First-principles data

GaAl$_{5}$As$_{6}$ (#25), at 2 GPa
functional: DFT-PBEsol
lattice constant a: 3.984 Å
lattice constant b: 11.95 Å
lattice constant c: 5.618 Å
density: 4.060 g/cm³
mean distance to the nearest neighbour: 2.437 Å
shortest distance from Al to its first shell of neighbours: 2.436 Å

YAu$_{2}$Zn$_{5}$ (#71), +1.5% equibiaxial strain in (001)
functional: DFT-r2SCAN
lattice constant a: 3.779 Å
lattice constant b: 7.585 Å
lattice constant c: 9.985 Å
density: 9.397 g/cm³
mean distance to the nearest neighbour: 2.641 Å
shortest distance from Au to its first shell of neighbours: 2.579 Å

C$_{16}$H$_{6}$S$_{6}$ (#15), at 1.5 GPa
functional: r2SCAN+D3(BJ)
lattice constant a: 33.10 Å
lattice constant b: 3.704 Å
lattice constant c: 10.77 Å
density: 2.003 g/cm³
mean distance to the nearest neighbour: 1.330 Å
shortest distance from H to its first shell of neighbours: 1.077 Å
experimental value: C16H6S6 (C2/c): a = 33.689, b = 3.883, c = 11.105 Å (160 K, X-ray diffraction, on the paper's own axes)

AgSe$_{2}$O$_{5}$ (#15), -3% equibiaxial strain in (001)
functional: r2SCAN+D3(BJ)
lattice constant a: 11.95 Å
lattice constant b: 5.411 Å
lattice constant c: 7.628 Å
density: 4.952 g/cm³
mean distance to the nearest neighbour: 1.750 Å
shortest distance from Se to its first shell of neighbours: 1.674 Å

HfZrTi$_{2}$Nb$_{4}$Ge$_{4}$ (#38), -1% strain applied along the [100] axis
functional: DFT-r2SCAN
lattice constant a: 5.336 Å
lattice constant b: 5.404 Å
lattice constant c: 14.65 Å
density: 8.077 g/cm³
mean distance to the nearest neighbour: 2.691 Å
shortest distance from Ge to its first shell of neighbours: 2.685 Å

Ga3Al2N4Sb (Cm)
functional: DFT-r2SCAN
lattice constant a: 11.41 Å
lattice constant b: 3.225 Å
lattice constant c: 8.406 Å
density: 5.471 g/cm³
mean distance to the nearest neighbour: 2.013 Å
β of the conventional cell: 120.1 °

AuAg$_{2}$Te$_{2}$ (#12), -1.2% equibiaxial strain in (010)
functional: DFT-PBEsol
lattice constant a: 11.53 Å
lattice constant b: 5.016 Å
lattice constant c: 9.078 Å
density: 9.705 g/cm³
mean distance to the nearest neighbour: 2.743 Å
shortest distance from Au to its first shell of neighbours: 2.692 Å

Sn$_{3}$Si$_{3}$C$_{4}$Ge$_{2}$ (#8)
functional: DFT-r2SCAN
lattice constant a: 6.189 Å
lattice constant b: 10.70 Å
lattice constant c: 6.309 Å
density: 5.313 g/cm³
mean distance to the nearest neighbour: 2.057 Å
β of the conventional cell: 108.6 °

carbon dioxide (#136), at 1 GPa
functional: HSE06+D3
remark: doubtful: two programs disagree under rVV10
lattice constant a: 4.187 Å
change in volume: -9.245 %

Ca$_{8}$Pd$_{6}$CuAg (#42), -1.5% equibiaxial strain in (100)
functional: DFT-r2SCAN
lattice constant a: 8.099 Å
lattice constant b: 8.652 Å
lattice constant c: 21.46 Å
density: 4.993 g/cm³
mean distance to the nearest neighbour: 2.829 Å
shortest distance from Cu to its first shell of neighbours: 2.538 Å

Cd$_{4}$HgTe$_{2}$Se$_{3}$ (#8)
functional: DFT-r2SCAN
lattice constant a: 7.742 Å
lattice constant b: 4.470 Å
lattice constant c: 18.40 Å
density: 6.016 g/cm³
mean distance to the nearest neighbour: 2.698 Å
β of the conventional cell: 98.06 °

D019 Ti3In (P63/mmc), -1% biaxial strain in the (0001) plane
functional: DFT-r2SCAN
lattice constant a: 5.844 Å
lattice constant c: 4.802 Å
density: 6.044 g/cm³
mean distance to the nearest neighbour: 2.913 Å
shortest distance from Ti to its first shell of neighbours: 2.910 Å
longest distance from Ti to its first shell of neighbours: 2.938 Å
experimental value: unstrained Ti3In (Ni3Sn type, P63/mmc): a = 5.85 Å